Simulation summary

We ran r2SCAN on AlNb (space group Cmmm) and found that its volume is 16.7 Å³/atom.

We ran PBE on HgMn4O8 (space group C2/m) (with the lattice vectors of Mn4ZnO8) and found that its computed band gap is 0.00 eV.

We ran PBE on ZrMgH3 (space group Cmcm) and found that its density of states within about 0.2 eV of the Fermi level is 0.264 states/eV per atom.

When FeVRbO6 (space group Imma) is calculated with HSEsol, the computed band gap is 0.00 eV.

When In2GaBN4 (space group Cm) is calculated with PBE, the energy of formation is 0.07 eV/atom.

We ran B3LYP on Sc2Ge2Te5 (space group P-3m1) (-4.5% uniaxial strain along [1-100]) and found that its computed smallest direct gap is 1.409 eV.

We ran AM05 on antiperovskite PbCa3O (space group Pm-3m) (ε_[110] = -1%, uniaxial) and found that its computed band gap is 0.00 eV.

When Si2CGe (space group R3m) (ε_[0001] = +3%, uniaxial) is calculated with PBE, the mean transverse strain is -1.300 %.

When CrNbSe4 (space group P-6m2) is calculated with PBE (remark: doubtful: it includes the strain energy of another functional's geometry), the energy of formation is -0.60 eV/atom.

We ran rev-vdW-DF2 on MnGe (space group P213) and found that its energy of formation is -0.13 eV/atom.

When InB2N3 (space group Cmc21) ((100)-plane biaxial strain: -0.75%) is calculated with PBEsol, the longest distance from In to its first shell of neighbours is 2.305 Å and the strain normal to the (100) plane is 0.303 %.

When HfPdO3 (space group R-3) is calculated with PET-OMat-S (machine-learned potential), the bulk modulus is 144 GPa.

We ran PBEsol on CrTiC2 (space group P4/mmm) (with the lattice vectors of TiNbC2) and found that its density of states within about 0.2 eV of the Fermi level is 0.681 states/eV per atom, its mean Fermi velocity is 2.406 10⁵ m/s, its spin polarisation near the Fermi level is 62.32 % and its largest spin moment on one atom is 1.574 μB.

When a two-dimensional crystal of SnS2 is calculated with r2SCAN, the hole mass (harmonic mean over directions) is 0.471 m_e.

We ran LDA on LiLa4CuO8 (space group Cmmm) (+0.8% uniaxial strain along [100]) and found that its lattice constant a is 5.218 Å, its lattice constant b is 12.97 Å, its lattice constant c is 5.156 Å, its density is 7.176 g/cm³, its mean distance to the nearest neighbour is 2.105 Å and its shortest distance from Cu to its first shell of neighbours is 1.797 Å. When LiLa4CuO8 (Cmmm) is measured, a = 5.251, b = 13.154, c = 5.252 Å (diffraction, on the paper's own axes).

When Nb (space group Im-3m) is calculated with PBEsol, the bulk modulus is 181 GPa. Measurements on it find a bulk modulus of 170.3 GPa (bcc).

When GaInPSb (space group Pmm2) ((001)-plane biaxial strain: -0.8%) is calculated with PBE, the lattice constant a is 4.221 Å, the lattice constant b is 4.285 Å, the lattice constant c is 6.162 Å, the density is 5.024 g/cm³, the mean distance to the nearest neighbour is 2.550 Å and the shortest distance from Sb to its first shell of neighbours is 2.651 Å.

When HgSbNI2 (space group Amm2) is calculated with rev-vdW-DF2, the density is 5.890 g/cm³, the mean distance to the nearest neighbour is 2.395 Å, the lattice constant a is 4.055 Å, the lattice constant c is 7.527 Å and the mean distance from the Sb site to its first shell of neighbours is 1.847 Å.

When ordered PtGe0.25Si0.75 (space group Pm) ((010)-plane biaxial strain: +0.5%) is calculated with PBEsol, the volume is 15.3 Å³/atom.

When ordered Hf0.75Ti0.25Se2 (space group C2/m) (under +1.5% shear between [100] and [010]) is calculated with PBE+D3(BJ), the density of states within about 0.4 eV of the Fermi level is 0.183 states/eV per atom, the energy relative to the unstrained cell is 0.223 meV/atom and the shear stress is 0.232 GPa.

When CdO (space group Fm-3m) is calculated with PET-OMat-S (machine-learned potential), the volume is 13.7 Å³/atom. In experiments on it, the volume is 12.94 Å³/atom (diffraction).

When MnP-type PtSi ((001)-plane biaxial strain: +1.2%) is calculated with PBE, the longest distance from Si to its first shell of neighbours is 2.929 Å and the strain normal to the (001) plane is -1.090 %.

When MgZn4O5 (space group R3m) (at 10 GPa) is calculated with rigid-ion Morse (force field), the volume is 11.1 Å³/atom.

We ran PBE on Ni5FeO6 (space group C2/m) (ε_biax = +2% in the (001) plane, all other strains zero) (remark: not the ground state) and found that its largest spin moment on one atom is 3.620 μB and its mean in-plane stress, positive in tension is 7.175 GPa.

We ran PBEsol on AlGa3Zn2O8 (space group R-3m) ((0001)-plane biaxial strain: +0.75%) and found that its volume is 10.3 Å³/atom.

When Sn2NbSe6 (space group C2/m) is calculated with PBE+D3(BJ), the density is 6.075 g/cm³, the mean distance to the nearest neighbour is 2.647 Å, the lattice constant a is 13.53 Å, the lattice constant b is 3.695 Å, the lattice constant c is 8.960 Å and the β of the conventional cell is 101.0 °.

When AlIn5Sb2As4 (space group Pmm2) is calculated with optB88-vdW, the energy of formation is -0.22 eV/atom.

We ran PBEsol on AlGaSc2O6 (space group P-6m2) ((0001)-plane biaxial strain: -1%) and found that its mean electron mass is 0.59 m_e.

When Al4ZrC4 (space group P-3m1) (+3% shear strain between [11-20] and [0001]) is calculated with r2SCAN, the mean distance to the nearest neighbour is 2.034 Å, the shortest distance from C to its first shell of neighbours is 1.917 Å and the longest distance from C to its first shell of neighbours is 2.399 Å.

When ordered Ge0.9Si0.1 (space group R3m) ((0001)-plane biaxial strain: -3.6%) is calculated with GFN1-xTB (tight binding), the volume is 23.1 Å³/atom.

We ran SevenNet-l3i5+D3(BJ) (machine-learned potential) on AlLaO3 (space group Imma) and found that its energy of formation is -3.43 eV/atom. When AlLaO3 (perovskite, R-3c) is measured, the formation enthalpy is -1801.6 kJ/mol (298 K).

We ran PBE on NbHfC2 (space group Fd-3m) and found that its density of states within about 0.4 eV of the Fermi level is 0.304 states/eV per atom and its energy relative to the R-3m order is -0.555 meV/atom.